crystal; symmetry; case; method; remark; result; experiment
Pt-Pd compound Pt5Pd4; Immm, No. 71; (010) facet, d_slab = 16.5 Å; DFT-r2SCAN; -; surface energy 2.08 J/m2; -
SiO2; P6322; Au substituting for Si, 1 in 12; evGW@r2SCAN; -; calculated gap between filled and empty levels 4.167 eV; -
KScSe2; R-3m; (11-20) surface, 7.9 Å film; r2SCAN+rVV10; -; surface energy 0.63 J/m2; -
tantalum nickel phosphide (TaNi2P2); P-3m1, No. 164; -; DFT-HSE06; -; calculated band gap 0.00 eV; -
barium gold gallium germanide (Ba2Au4GaGe3); P-4m2, No. 115; neutral H_i, 30-atom simulation cell, with respect to the elemental phases; rev-vdW-DF2; doubtful: it includes the strain energy of another functional's geometry; formation energy 0.30 eV; -
indium gallium aluminum phosphide (In3GaAl4P8); P3m1, No. 156; Ge_Al (site 2 of 4), 1/12 substitution; r2SCAN+D3(BJ); -; calculated gap between filled and empty levels 0.000 eV; -
HfPt9Zn2; P4/mmm; Au substituting for Pt (site 3 of 4), 1 in 18; vdW-DF2; -; density of states within about 0.4 eV of the Fermi level 0.777 states/eV per atom; -
ordered Hf0.8Zr0.2Se2; C2/m, No. 12; 2D slab, 1 ML; PBE0@PBE; -; calculated band gap 2.07 eV; -
strontium magnesium phosphide (SrMg2P2); P-3m1, No. 164; (11-20) facet, d_slab = 12.8 Å; mBEEF; doubtful: it includes the strain energy of another functional's geometry; surface energy 0.92 J/m2; -
LaRu2SiAs; I4mm; (100) surface, 6.3 Å film; DFT-r2SCAN; -; density of states within about 0.2 eV of the Fermi level 0.742 states/eV per atom; -
copper platinum fluoride (CuPtF6); R-3, No. 148; -; DFT-r2SCAN; -; volume 12.1 Å³/atom; CuPtF6 (P-1): volume 12.28 Å³/atom (diffraction)
As2 Sc6 Se3 Si1; C2/m, No. 12; neutral Va_Se (site 2 of 2), 36-atom supercell; r2SCAN+SOC; -; density of states within about 0.4 eV of the Fermi level 0.350 states/eV per atom; -
beryllium zinc selenide (Be2ZnSe3); Cc, No. 9; (010) facet, d_slab = 11.3 Å; BEEF-vdW; doubtful: it includes the strain energy of another functional's geometry; surface energy 0.47 J/m2; -
Rh-Cu-Zn compound RhCu4Zn5; P4/mmm, No. 123; -; rev-vdW-DF2; -; density of states within about 0.2 eV of the Fermi level 0.273 states/eV per atom; -
barium rhodium fluoride (BaRh2F12); P-1, No. 2; 2D slab, thickness of 2 layers; DFT (LDA); -; cleavage energy 0.46 J/m2; -
copper zinc cadmium oxide (Cu4ZnCdO8); F-43m, No. 216; -; DFT-r2SCAN; -; formation energy -0.86 eV/atom; -
H2MnPCO6; C2/m, No. 12; Ge_P, 1/4 substitution; DFT-HSE06; -; "calculated widest gap near the Fermi level 3.052 eV; calculated gap between filled and empty levels 0.000 eV; net spin moment of the cell 19 μB; largest spin moment on one atom 4.418 μB"; -
Hf-Ru-Ga compound HfRuGa5; P4/mmm, No. 123; W_Hf, 1/4 substitution; OFR2; doubtful: it includes the strain energy of another functional's geometry; substitution energy 2.69 eV; -
VCrRuGa; F-43m; -; PET-OMat-S (machine-learned potential); -; "longitudinal speed of sound in a polycrystal 5.810 km/s; transverse speed of sound in a polycrystal 3.149 km/s; elastic Debye temperature 438.9 K"; -
chromium silicide (CrSi2); Fddd, No. 70; (010) facet, d_slab = 9.5 Å; DFT (LDA); -; calculated band gap 0.00 eV; bulk CrSi2 (P6222): band gap 0.35 eV
N2 O1 Ti6; P-31m, No. 162; -; DFT-HSE06; -; calculated band gap 0.00 eV; -
Zr-Pt-Al-Bi compound Zr2Pt2AlBi; I-42d, No. 122; -; HISS+SOC; -; electron effective mass 0.68 m_e; -
Fe-Rh-In compound FeRh2In; Fm-3m, No. 225; -; DFT-r2SCAN; -; lattice constant a 6.206 Å; -
Al2 B1 In1 N4; P-42m, No. 111; neutral Li_i, 64-atom simulation cell, with respect to the elemental phases; PET-OMat-S+D3(BJ) (machine-learned potential); -; formation energy -0.53 eV; -
molybdenum carbide (Mo2C); Pnnm, No. 58; -; PET-MAD-S 1.6 (machine-learned potential); -; formation energy -0.16 eV/atom; Mo2C (hexagonal, P63/mmc): formation enthalpy -11 kcal/mol
vanadium tantalum niobium carbide (V2TaNb2C5); C2/m, No. 12; (110) facet, d_slab = 11.6 Å; SG4; -; density of states within about 0.2 eV of the Fermi level 0.430 states/eV per atom; -
V-Mo compound V5Mo; C2/m, No. 12; (110) facet, d_slab = 11.0 Å; v2-sregTM; -; work function 4.04 eV; -
Sc-Cu compound Sc3Cu; Immm, No. 71; (010) facet, d_slab = 4.8 Å; HISS; doubtful: it includes the strain energy of another functional's geometry; surface energy 1.22 J/m2; -
strontium indium phosphide (SrInP); P4/nmm, No. 129; (100) facet, d_slab = 10.7 Å; TM; -; calculated band gap 0.00 eV; -
Hf2RhAl3; R-3m; Ge substituting for Al, 16.7% Ge; TPSS; -; density of states within about 0.4 eV of the Fermi level 0.745 states/eV per atom; -
ordered GaP0.8As0.2; I-4m2, No. 119; (100) facet, d_slab = 7.8 Å; AM05; -; calculated band gap 1.16 eV; bulk GaP0.8As0.2 (alloy, F-43m): band gap 2.06 eV (polycrystal, indirect, photovoltaic and luminescence)
potassium sodium zinc fluoride (K2NaZnF6); -; (110) surface slab, approximately 9 Å thick, with Br on the outermost F sites; PBEsol+D3(BJ); -; density of states within about 0.2 eV of the Fermi level 0.090 states/eV per atom; -